Computed values

As measured, KInSe2 (C2/c) has a band gap of 2.71 eV (film, UV/visible spectroscopy). Calculations on KInSe2 in C2/c with B3LYP yield a calculated least direct gap of 2.58 eV.
When La4InSbS9 (P41212) is measured, the optical gap is 2.07 eV. Calculations on La4InSbS9 in P41212 (on the r2SCAN structure) with B3LYP yield a calculated least direct gap of 3.62 eV.